compound & space group & system & measured & method & remark & result \\
\hline
MgRb2SiS4 & I-42m, tetragonal & - & - & r²SCAN+rVV10 & - & ρ 2.94 g cm⁻³; formation energy ΔEcp relative to the most competing phases 48 meV/atom; energy of cohesion 3.94 eV/atom \\
GdLaN2 & R-3m, rhombohedral & - & - & r²SCAN & - & computed energy band gap 0.14 eV \\
GaPdMn & P63/mmc, hexagonal & - & - & r²SCAN+rVV10 & - & total magnetic moment per atom 1.35 μB per atom \\
MnNa2F4 & Pbam, orthorhombic & - & - & r²SCAN+U & the magnetic order is undecided & largest local moment 4.22 μ_B; Js 0.00 T; E(lowest non-FM order) − E(FM) 0.0 meV per magnetic atom \\
CoMn2H5O & I4mm, tetragonal & - & - & r²SCAN+rVV10 & - & largest local moment 3.87 μ_B; Js 0.00 T; E(lowest non-FM order) − E(FM) -135.2 meV per magnetic atom \\
TaO2I & Cmcm, orthorhombic & - & - & r²SCAN+rVV10 & - & ΔEf -2.37 eV/atom \\
SnHfBa2O6 & I4/mmm, tetragonal & - & - & G₀W₀@r²SCAN & - & computed Eg,dir − Eg (G0W0, no excitonic effects) 0.06 eV \\
LaRhPtGeSi & P4/nmm & - & - & r²SCAN & - & ΔEf -1.11 eV/atom \\
PtCaSb & Pnma, orthorhombic & - & - & r²SCAN+rVV10 & - & total magnetic moment per atom 0.00 μB per atom \\
FeCsO2 & Pca21, orthorhombic & transition: Néel & - & r²SCAN+U fit to orders & - & T_N^MF (total-energy mapping) 1364 K; θCW (fit to energies of magnetic configurations) -1472 K; magnon bandwidth W from a fit to the energies of magnetic configurations 140 meV; magnon velocity vm by energy-mapping analysis 44.6 km/s \\
HgS2O7 & P21/c, monoclinic & - & - & DD-r²SCANH with spin-orbit coupling & - & DD-r2SCANH minimum direct gap minus fundamental gap 0.09 eV \\
KCuThC3N6 & P63, hexagonal & - & - & r²SCANh & - & volume per atom 16.3 Å³ per atom \\
InCs4SbCl12 & P4/mmm, tetragonal & - & - & r²SCAN+rVV10 & - & volume per atom 30.2 Å³ per atom \\
orthoferrite SmFeO3 & Pnma, orthorhombic & - & saturation magnetisation 0.00839 T (orthorhombically distorted perovskite) & HSE06 & 4f moments left out & largest local moment 3.98 μ_B; Js 0.00 T; E(lowest non-FM order) − E(FM) -199 meV per magnetic atom \\
GaAg4Ca4 & I4/mmm, tetragonal & - & - & GGA-PBEsol & - & ΔEf -0.31 eV/atom \\
Pt16Hf6Si7 & Fm-3m, cubic & - & - & r²SCAN & - & total magnetic moment per atom 0.00 μB per atom \\
half-Heusler AlLiSi & - & - & volume 17.38 Å³/atom (diffraction) & r²SCAN+rVV10 & - & volume per atom 17.2 Å³ per atom \\
Co3YP2 & P6/mmm, hexagonal & - & - & r²SCAN & - & computed energy band gap 0.00 eV \\
FeKRb2F5 & Fmmm, orthorhombic & - & - & r²SCAN+U & - & ρ 3.66 g cm⁻³ \\
NiCs3O3 & Amm2, orthorhombic & - & - & PBE0 & - & largest local moment 1.79 μ_B; Js 0.00 T; E(lowest non-FM order) − E(FM) -2 meV per magnetic atom \\
O3-type sodium chromium disulfide & R-3m, rhombohedral & - & - & HSE06 & - & computed energy band gap 2.35 eV \\
SnBeNa2S4 & I-42m, tetragonal & - & - & r²SCAN+rVV10 & - & total magnetic moment per atom 0.00 μB per atom \\
BiGdI6 & P-31c, trigonal & - & - & r²SCAN+rVV10 & - & volume per atom 43.0 Å³ per atom \\
SnLuCsS4 & P21/m, monoclinic & - & - & r²SCAN+rVV10 & - & computed smallest direct gap 1.21 eV \\
RbSb & P212121, orthorhombic & - & formation enthalpy -100 kJ/mol (298.15 K, National Bureau of Standards selected value) & GGA-PBE & - & ΔEf -0.44 eV/atom \\
Al4Ce3Si6 & P-3m1, trigonal & - & - & r²SCAN & - & ρ 4.24 g cm⁻³; formation energy ΔEcp relative to the most competing phases -2 meV/atom; energy of cohesion 4.67 eV/atom; DOS at EF 0.43 per eV per atom \\
NiCu6S7 & P3m1, trigonal & - & - & r²SCAN & - & volume per atom 16.9 Å³ per atom \\
AuYTl2Te3 & P-1, triclinic & - & - & r²SCAN+rVV10 & - & shear modulus G 14 GPa; modulus of elasticity in tension 36.8 GPa \\
AgRaF6 & P-1, triclinic & - & - & r²SCAN & - & ρ 6.11 g cm⁻³; formation energy ΔEcp relative to the most competing phases -55 meV/atom; energy of cohesion 3.44 eV/atom \\
PdBa2Br2 & P-3m1, trigonal & - & - & optB86b-vdW & - & volume per atom 36.1 Å³ per atom \\
Bi4NiCoO8 & P4cc & - & - & r²SCAN+U & - & volume per atom 15.2 Å³ per atom \\
VSn3Sr4O12 & P21/c, monoclinic & - & - & r²SCAN+U & - & volume per atom 12.8 Å³ per atom \\